{"formula": "Ag2GaLi", "sg": "Fm-3m", "case": "(110)-oriented surface, 4.4 Å film", "xc": "PBEsol", "work function [eV]": 3.78}
{"formula": "Si3GeSn2", "sg": "I-4m2", "xc": "GLLB-SC", "calculated smallest direct gap [eV]": 0.586}
{"formula": "GdScSi2", "sg": "Amm2", "case": "(110)-oriented surface, 8.4 Å film", "xc": "r2SCAN", "remark": "doubtful: it includes the strain energy of another functional's geometry", "surface energy [J/m²]": 1.17}
{"formula": "MoTe4W", "case": "P-for-Te substitution (site 2 of 4) in a sheet, 4.17% P", "xc": "PBEsol", "height between the outermost atoms [Å]": 4.222, "mean distance from the doped site to its 3 nearest neighbours [Å]": 2.435, "change in area per atom [%]": -1.143}
{"formula": "Au3Cu", "sg": "Pm-3m", "xc": "r2SCAN", "density of states within about 0.4 eV of the Fermi level [states/eV per atom]": 0.278}
{"formula": "iron(III) niobate (FeNbO4)", "sg": "Cmmm", "case": "(010)-oriented surface, 6.7 Å film", "xc": "SevenNet-0 (machine-learned potential)", "remark": "not the ground state", "surface energy [J/m²]": 0.26}
{"formula": "AlPb", "sg": "C2/m", "xc": "EAM (force field)", "volume [Å³ per atom]": 24.5}
{"formula": "Li5O5Ta", "sg": "C2/m", "xc": "HSE06", "calculated widest gap near the Fermi level [eV]": 5.238, "calculated gap between filled and empty levels [eV]": 5.238}
{"formula": "ScCu2GaO4", "sg": "P-3m1", "case": "Hg substituting for Ga, 1 in 4", "xc": "RPBE", "remark": "doubtful: it includes the strain energy of another functional's geometry", "substitution energy [eV]": 3.42}
{"formula": "B2 AlPt", "sg": "Pm-3m", "case": "neutral Al-on-Pt antisite, 32-atom cell, Pt-rich", "xc": "LDA", "remark": "doubtful: it includes the strain energy of another functional's geometry", "formation energy [eV]": 3.41}
{"formula": "Al2BN3", "sg": "Amm2", "xc": "r²SCAN+rVV10", "remark": "doubtful: it includes the strain energy of another functional's geometry", "energy of mixing from BN and AlN in the P-6m2 structure [meV/atom]": 120.2}
{"formula": "AlCu", "sg": "R-3m", "case": "(10-10)-oriented surface, 6.4 Å film", "xc": "revPBE", "remark": "doubtful: it includes the strain energy of another functional's geometry", "surface energy [J/m²]": 1.11}
{"formula": "rutile titanium dioxide", "sg": "P4_2/mnm", "case": "(001)-oriented surface, 5.9 Å film", "xc": "HSE06", "calculated band gap [eV]": 4.31, "experiment": "bulk TiO2 (rutile, P42/mnm): band gap 3.05 eV"}
{"formula": "CN2Ti3", "sg": "P-3m1", "case": "neutral C vacancy, 24-atom cell, from the pure elements", "xc": "LAK", "remark": "doubtful: it includes the strain energy of another functional's geometry", "formation energy [eV]": 1.39}
{"formula": "ZnSiN2", "sg": "R3m", "case": "C substituting for N (next to 1 Si), under -1.2% of biaxial strain in the (0001) plane (on the ordered crystal's own axes), 25% C", "xc": "PBEsol", "lattice constant a [Å]": 3.022, "lattice constant c [Å]": 15.93, "mean distance from the doped site to its nearest neighbour [Å]": 1.783, "change in volume per atom [%]": 2.335}
{"formula": "Ge2O6Sn", "sg": "C2", "case": "Ag-for-Sn substitution, 1 in 4", "xc": "r2SCAN", "substitution energy [eV]": 7.78}
{"formula": "MgHg4Te5", "sg": "F222", "case": "Al substituting for Hg (site 1 of 2), 1 in 12", "xc": "r2SCAN", "calculated gap between filled and empty levels [eV]": 0.000}
{"formula": "Cu2AlN2I", "sg": "I-4m2", "case": "(100) surface, 7.6 Å film", "xc": "PBE", "mean distance to the nearest neighbour [Å]": 2.023, "distance between the film's outermost nuclei [Å]": 11.52, "shortest distance between two atoms [Å]": 1.811}
{"formula": "N5Nb2TaV2", "sg": "P3m1", "xc": "PET-MAD-S 1.6 (machine-learned potential)", "bulk modulus [GPa]": 280}
{"formula": "BiGe2SbTe5", "sg": "Cm", "case": "(010)-oriented surface, 9.2 Å film", "xc": "HSE06", "remark": "doubtful: the step to a band edge, which was taken from another method's bands, may not hold here", "electron affinity [eV]": 4.70}
{"formula": "zinc-blende GeSi", "sg": "F-43m", "xc": "PBE", "volume [Å³ per atom]": 21.9}
{"formula": "Ag2BrCl", "sg": "P-4m2", "xc": "r2SCAN", "highest zone-centre vibration of the computed cell [cm⁻¹]": 189.1, "energy of mixing from AgBr and AgCl in the F-43m structure [meV/atom]": 1.076}
{"formula": "antifluorite sodium sulfide", "sg": "Fm-3m", "case": "(111)-oriented surface, 7.5 Å film", "xc": "HSE03", "calculated band gap [eV]": 3.07}
{"formula": "AgIn", "case": "thin film exposing the (100) face, about 7 Å thick (on the ordered crystal's own axes), with Al for the outermost In", "xc": "WC", "remark": "doubtful", "density of states within about 0.2 eV of the Fermi level [states/eV per atom]": 0.338}
{"formula": "GaAl7", "sg": "Cmmm", "xc": "r2SCAN", "density of states within about 0.4 eV of the Fermi level [states/eV per atom]": 0.358}
{"formula": "Mg3Cd5Hg2S2Se8", "sg": "Pm", "xc": "PBEsol", "mean distance from Cd to its 4 nearest neighbours [Å]": 2.609, "mean distance from Mg to its 4 nearest neighbours [Å]": 2.557}
{"formula": "La2S3Y", "sg": "Immm", "xc": "revTPSS", "density of states within about 0.4 eV of the Fermi level [states/eV per atom]": 0.507}
{"formula": "IrO5W", "sg": "Pm", "xc": "r2SCAN", "magnetic moment [μB per atom]": 0.00}
{"formula": "Bi3SbTe6", "sg": "Pm", "case": "free-standing 2D crystal, 1 layer", "xc": "HSE06", "calculated smallest direct gap [eV]": 1.550}
{"formula": "GeBrI", "sg": "P3m1", "case": "sheet, 2 layers", "xc": "LDA", "remark": "doubtful", "ionization energy [eV]": 5.65}
{"formula": "AlO3Y", "sg": "P3m1", "xc": "LDA", "lattice constant a [Å]": 3.301, "lattice constant c [Å]": 6.043, "density [g/cm³]": 4.773, "mean distance to the nearest neighbour [Å]": 1.959, "shortest distance between two atoms [Å]": 1.777, "experiment": "AlO3Y (perovskite, Pnma): density 5.37 g/cm³ (single crystal)"}
{"formula": "CHfN2Ti2", "sg": "P-3m1", "case": "Zr-for-Hf substitution, 1 in 4", "xc": "vdW-DF", "density of states within about 0.4 eV of the Fermi level [states/eV per atom]": 0.332}